Simulation summary

Formula & Symmetry & Case & Method & Remark & Result & observed \\
\hline
InGaN2 & P-4m2 & neutral In-on-Ga antisite, 32-atom cell & r²SCAN & - & calculated widest gap near the Fermi level 0.595 eV; calculated gap between filled and empty levels 0.595 eV & In0.5Ga0.5N (alloy, wurtzite, P63mc): band gap 1.75 eV (film, 295 K, optical absorption) \\
TiFeSi & Pnma & - & GGA-PBEsol & - & lattice constant a 5.962 Å; lattice constant b 3.864 Å; lattice constant c 6.642 Å; density 5.722 g/cm³; mean distance to the nearest neighbour 2.353 Å; shortest distance between two atoms 2.263 Å & TiFeSi (ordered Fe2P-type superstructure, orthorhombic, Ima2): density 5.51 g/cm³ (X-ray density) \\
TaNi4P2 & No. 136 & - & MACE-MPA-0 (machine-learned potential) & - & shear modulus (Hill average) 77.56 GPa; Young's modulus (Hill average) 205.6 GPa; elastic constant C11 270.9 GPa; elastic constant C12 139.8 GPa; elastic constant C13 158.8 GPa; elastic constant C33 317.8 GPa & - \\
InBiTe2 & No. 8 & - & r²SCAN & - & volume 35.6 Å³/atom & - \\
Ti3Al & I4/mmm & neutral B interstitial, 36-atom cell & r²SCAN & - & largest shift of a host atom 0.151 Å & - \\
AlInB4N2Sb4 & No. 8 & - & r²SCAN & doubtful: the average over energy may be far from the value at the Fermi level itself, and can even change the other way & density of states within about 0.4 eV of the Fermi level 0.086 states/eV per atom & - \\
MnCo4 & No. 87 & (110) facet, t_film = 3.9 Å & HSE12 & - & density of states within about 0.2 eV of the Fermi level 0.177 states/eV per atom; spin polarisation near the Fermi level 18.76 %; largest spin moment on one atom 3.967 μB & - \\
FeCo4Ni8 & C2/m & (110) surface, 9.5 Å film & HSE & doubtful: it includes the strain energy of another functional's geometry & surface energy 2.01 J/m2 & - \\
Ca4Ir2Rh2AlGa & No. 5 & - & HSE & - & density of states within about 0.4 eV of the Fermi level 0.323 states/eV per atom; energy of mixing from Ca2IrRhGa and Ca2IrRhAl in the Imm2 structure 0.401 meV/atom & - \\
Zr3TiTe8 & C2/m & - & HSE03 & - & density of states within about 0.4 eV of the Fermi level 0.241 states/eV per atom & - \\
NbMo2Se2Te4 & P3m1 & I substituting for Te (site 3 of 4), 1 in 16 & PET-OMat-S (machine-learned potential) & doubtful: it includes the strain energy of another functional's geometry & substitution energy 0.66 eV & - \\
molybdenum oxytetrachloride & No. 79 & oxygen-site phosphorus, site fraction 1/4 & DFT-LDA & doubtful: the cell's symmetry or starting geometry may have kept it from a lower structure & calculated gap between filled and empty levels 0.000 eV & - \\
BaPd2Ge & No. 166 & - & PET-OMAD-S (machine-learned potential) & - & elastic constant C44 12.80 GPa; Poisson's ratio (Hill average) 0.350; longitudinal speed of sound in a polycrystal 3.453 km/s; transverse speed of sound in a polycrystal 1.658 km/s; elastic Debye temperature 195.9 K & - \\
La6Al2NO & No. 225 & aluminum-site zinc, site fraction 1/8 & GGA-PBEsol & - & density of states within about 0.4 eV of the Fermi level 0.629 states/eV per atom & - \\
Hf7TiC8 & No. 123 & carbon-site boron (site 1 of 4), site fraction 1/16 & rev-vdW-DF2 & doubtful: it includes the strain energy of another functional's geometry & substitution energy 1.18 eV & - \\
Mn2Ga2Sn & No. 164 & - & GGA-PBEsol & - & density of states within about 0.2 eV of the Fermi level 0.547 states/eV per atom; spin polarisation near the Fermi level 2.86 %; largest spin moment on one atom 2.196 μB & - \\
Ca2ZnO3 & No. 36 & - & HSE & - & calculated smallest direct gap 4.172 eV & - \\
Hf3TiBi2P2 & No. 156 & (11-20) facet, t_film = 5.6 Å & HSE & doubtful & calculated smallest direct gap 0.285 eV & - \\
gallium(II) sulfide & No. 166 & gallium-site lithium, site fraction 1/14 & HSE & - & calculated widest gap near the Fermi level 1.662 eV; calculated gap between filled and empty levels 1.662 eV & GaS (3-layer polytype, R-3m): band gap 2.55 eV (film, room-temperature photoluminescence) \\
Sb2Te5 & No. 12 & - & DFT-LDA & doubtful: it includes the strain energy of another functional's geometry & energy of formation 0.08 eV/atom & - \\
U2Ni2Sn & No. 127 & (100) facet, t_film = 10.0 Å & GGA-PBEsol & - & mean distance to the nearest neighbour 2.558 Å; distance between the film's outermost nuclei 8.038 Å; shortest distance between two atoms 2.491 Å & - \\
Sn2AsTe & R3m & - & SG4 & - & density of states within about 0.4 eV of the Fermi level 0.450 states/eV per atom & - \\
Ni4AgAl5 & No. 123 & - & HSE03 & - & density of states within about 0.2 eV of the Fermi level 0.292 states/eV per atom & - \\
NbIr & P4/mmm & Mn substituting for Nb, 1 in 16 & TASK & - & density of states within about 0.4 eV of the Fermi level 0.660 states/eV per atom & - \\
germanium monosulfide & No. 156 & free-standing 2D crystal, 3-layer slab & rVV10 & - & cleavage energy 0.53 J/m2 & - \\
wolframite-type magnesium tungstate & No. 13 & oxygen-site arsenic (next to 1 W), site fraction 1/16 & r²SCAN & doubtful: differences from other cells or methods may come from unequal k-meshes, smearings or other settings & largest spin moment on one atom 0.302 μB & - \\
Sc3In2Al3N8 & No. 156 & neutral nitrogen-site vacancy (next to 3 Al and 1 In), 48 atoms per supercell, pure elements as reference & GGA-PBEsol & - & defect formation energy 3.90 eV & - \\
Sn2HfF8 & - & neutral fluorine-site vacancy (site 3 of 3) in a sheet, supercell of 33 atoms & vdW-DF-C09 & - & calculated widest gap near the Fermi level 2.579 eV; calculated gap between filled and empty levels 0.769 eV & - \\
LuTaO4 & C2/m & - & GGA-PBEsol & - & bulk modulus 164 GPa & - \\
YNiB4 & I4/mmm & - & GGA-PBEsol & - & energy of formation -0.61 eV/atom & - \\
PdGaO2 & R-3m & - & GGA-PBEsol & - & density of states within about 0.2 eV of the Fermi level 0.121 states/eV per atom & - \\
rhombohedral perovskite BiAlO3 & - & bismuth-site gallium, site fraction 1/8 & GGA-PBEsol & - & substitution energy 0.19 eV & - \\